DFT results

Compound	Space group	System	Functional	Calculated minimum vertical band gap [eV]	experiment
Ga5AlAs6	R3	-	DFT-PBE	0.371	-
B5P3As2	R3m	-1.5% [0001] uniaxial strain	DFT (LDA)	2.667	-
TiZr3S8	-	2D sheet	DFT-HSE06	1.544	-
AlGa5In2N8	Cm	(100)-plane biaxial strain: +4.5%, cell clamped out of plane	GLLB-SC	1.828	-
AgCuBr2	R3m	-3% [0001] uniaxial strain	GFN1-xTB (tight binding)	2.205	-
GaAlN2	P3m1	+2.25% biaxial strain in the (0001) plane, other dimensions held	GW (G₀W₀@PBE)	3.494	-
GaSc3N4	P-43m	-	r2SCANh	3.116	-
MnPSe3	R-3	sheared by +4.5% between the [11-20] and [1-100] axes	rev-vdW-DF2	0.831	unstrained MnPSe3 (R-3): band gap 2.5 eV
SrCaGaTaO6	I-4	+1.2% biaxial strain in the (001) plane	DFT-r2SCAN	4.686	-
Zr3Pb2BaO9	Amm2	+3% [100] uniaxial strain	HSE06@PBE	4.370	-
TiZrBa2O6	Amm2	+3% isotropic strain within the (001) plane	GLLB-SC	5.150	-
GeSiO4	P-6m2	8 GPa	PBE0	7.458	-